{"formula": "Mg2CdZn2S5", "sg": "I-4m2, #119", "case": "(001) in-plane biaxial strain of +3%", "xc": "DFT (PBEsol)", "energy relative to the unstrained cell [meV/atom]": 7.268, "mean in-plane stress, positive in tension [GPa]": 1.750}
{"formula": "PbZrP2O8", "sg": "P-3m1, #164", "xc": "DFT (LDA)", "remark": "without LO-TO splitting", "highest zone-center phonon [cm-1]": 1191}
{"formula": "SrAgCuSi2", "sg": "I-4m2", "xc": "SevenNet-l3i5 (machine-learned potential)", "bulk modulus [GPa]": 75}
{"formula": "CdHg2ZnTe4", "sg": "P-4m2, #115", "case": "(110) in-plane biaxial strain of +1%", "xc": "evGW0@r2SCAN", "computed band gap [eV]": 0.68}
{"formula": "Sr2CuO2Cl", "sg": "R-3m", "xc": "PET-MAD-S 1.6+D3(BJ) (machine-learned potential)", "remark": "without LO-TO splitting", "highest zone-center phonon [cm-1]": 649}
{"formula": "KLuSe2", "sg": "P-3m1, #164", "case": "(10-10) in-plane biaxial strain of +1%", "xc": "hybrid DFT (HSE06)", "computed smallest direct gap [eV]": 3.332}
{"formula": "Mg2ScTaO6", "sg": "R3, #146", "case": "(0001) in-plane biaxial strain of +1.5%", "xc": "DFT (PBEsol)", "remark": "without LO-TO splitting", "highest zone-center phonon [cm-1]": 764}
{"formula": "W2MoS5Te", "sg": "P3m1", "xc": "DFT (LDA)", "remark": "doubtful: the gap is so narrow that the bands may be inverted", "hole mass (harmonic mean over directions) [m_e]": 0.999}
{"formula": "GeSe2", "sg": "P63mc, #186", "case": "(0001) in-plane biaxial strain of -4.5%", "xc": "r2SCAN+rVV10", "computed band gap [eV]": 0.00, "experiment": "unstrained GeSe2 (amorphous): optical gap 2.1 eV (298 K)"}
{"formula": "ZnCd4S4Te", "sg": "I-4", "xc": "mBEEF", "volume [Å³/atom]": 26.2}
{"formula": "SiP", "sg": "R-3m, #166", "xc": "rev-vdW-DF2", "volume [Å³/atom]": 20.4, "experiment": "SiP (Cmc21): volume 20.64 Å³/atom (293 K, diffraction)"}
{"formula": "MgGa2SeS2Te", "sg": "P1, #1", "xc": "DFT (r2SCAN)", "density [g/cm³]": 4.024, "mean distance to the nearest neighbour [Å]": 2.384, "lattice constant a [Å]": 5.672, "lattice constant b [Å]": 5.919, "lattice constant c [Å]": 6.596, "mean distance from Se to its 3 nearest neighbours [Å]": 2.476}
{"formula": "wurtzite-kesterite Ag2ZnSnS4", "case": "(001) in-plane biaxial strain of -0.75%", "xc": "hybrid DFT (HSE06)", "volume [Å³/atom]": 23.2}
{"formula": "BaMgTe2", "sg": "R3m, #160", "xc": "hybrid DFT (HSE06)", "computed smallest direct gap [eV]": 2.357}
{"formula": "VGa", "sg": "Cmcm, #63", "case": "(001) biaxial strain, ε∥ = +1.5%, ε⊥ = 0", "xc": "hybrid DFT (HSE06)", "computed band gap [eV]": 0.00, "experiment": "unstrained VGa (phase not stated): band gap 0 eV (a metal, no gap)"}
{"formula": "NbS2IBr", "sg": "P-1, #2", "xc": "rVV10", "computed smallest direct gap [eV]": 1.283}
{"formula": "Ni3Au2Bi", "sg": "P-6m2, #187", "xc": "hybrid DFT (HSE06)", "remark": "without LO-TO splitting", "highest zone-center phonon [cm-1]": 238}
{"formula": "Ca3Al2As4", "sg": "C2/c", "case": "+2.4% biaxial strain in the (010) plane", "xc": "PET-MAD-S 1.6 (machine-learned potential)", "volume [Å³/atom]": 25.1}
{"formula": "KBrF2", "sg": "P63/mmc, #194", "xc": "DFT (r2SCAN)", "computed smallest direct gap [eV]": 3.107}
{"formula": "InAl3P2As2", "sg": "Amm2, #38", "xc": "r2SCAN+SOC", "volume [Å³/atom]": 22.9}
{"formula": "Ca5VO6", "sg": "C2/m, #12", "xc": "AM05", "remark": "not the ground state", "magnetic moment [μB/atom]": 0.25}
{"formula": "Sr2LiSi", "sg": "Amm2, #38", "xc": "LAK", "density of states within about 0.2 eV of the Fermi level [states/eV per atom]": 0.738, "mean Fermi velocity [10⁵ m/s]": 2.666}
{"formula": "La2AgSi", "sg": "Pmmm", "xc": "optB88-vdW", "formation energy [eV/atom]": -0.42}
{"formula": "LiMgZrAu", "sg": "F-43m", "xc": "PET-OMAD-S+D3(BJ) (machine-learned potential)", "lowest optical phonon at the zone centre (negative if imaginary) [cm⁻¹]": 149.6}
{"formula": "Ba2NiAgN", "sg": "P4/mmm, #123", "xc": "SOGGA", "density of states within about 0.2 eV of the Fermi level [states/eV per atom]": 0.498}
{"formula": "Sr2AgAl", "sg": "Amm2", "xc": "DFT (PBEsol)", "remark": "without LO-TO splitting", "highest zone-center phonon [cm-1]": 240}
{"formula": "Ge3N4", "sg": "P31c", "case": "+3.6% biaxial strain in the (11-20) plane, other dimensions held", "xc": "DFT (LDA)", "energy relative to the unstrained cell [meV/atom]": 40.19, "mean in-plane stress, positive in tension [GPa]": 13.95}
{"formula": "Al5P3Sb2", "sg": "R3m", "xc": "PET-OMat-S (machine-learned potential)", "lowest optical phonon at the zone centre (negative if imaginary) [cm⁻¹]": 38.63}
{"formula": "RbAg3Te2", "sg": "P-3m1, #164", "case": "(0001) in-plane biaxial strain of +1.6%", "xc": "DFT (PBEsol)", "volume [Å³/atom]": 34.5, "experiment": "unstrained RbAg3Te2 (C2/m): volume 28.47 Å³/atom (diffraction)"}
{"formula": "LiGaSeS", "sg": "I212121, #24", "case": "(001) in-plane biaxial strain of +0.75%", "xc": "hybrid DFT (HSE06)", "computed band gap [eV]": 3.64}
{"formula": "Hf2W3Pt", "sg": "R-3m, #166", "xc": "PET-OMat-S (machine-learned potential)", "shear modulus (Hill average) [GPa]": 80.81, "Young's modulus (Hill average) [GPa]": 215.8, "elastic constant C11 [GPa]": 330.1, "elastic constant C12 [GPa]": 172.8, "elastic constant C13 [GPa]": 151.3, "elastic constant C33 [GPa]": 357.2}
{"formula": "BeZn3Te4", "sg": "P-43m, #215", "case": "(111) in-plane biaxial strain of +1.5%", "xc": "DFT (r2SCAN)", "remark": "without LO-TO splitting", "highest zone-center phonon [cm-1]": 409}